Q: What does HSE06 give for n = 3 Ruddlesden–Popper Sr₄Ti₃O₁₀?
A: The calculated smallest direct gap is 3.692 eV.

Q: What does HSE06 give for 2H-ScCuO₂ (space group P6₃/mmc) (ε_[0001] = +0.75%, uniaxial)?
A: The lattice constant a is 3.222 Å, the lattice constant c is 11.49 Å, the density is 4.519 g/cm³, the mean distance to the nearest neighbour is 1.916 Å, the shortest distance from Cu to its first shell of neighbours is 1.846 Å and the longest distance from Cu to its first shell of neighbours is 1.846 Å.
As measured, unstrained ScCuO2 (P63/mmc) has a = 3.216, c = 11.409 Å (11 K, diffraction).

Task: estimate the PBEsol+D3 result for monoclinic C₂₁H₁₂OTe₂ (space group P2/c).
Answer: mean electron effective mass 2.12 m_e

Q: What does r²SCAN give for monoclinic CaAs₄ (space group P2₁/c)?
A: The hole mass (harmonic mean over directions) is 0.666 m_e, the shear modulus (Hill average) is 18.60 GPa, the Young's modulus (Hill average) is 48.63 GPa, the Poisson's ratio (Hill average) is 0.307 and the longitudinal speed of sound in a polycrystal is 4.021 km/s.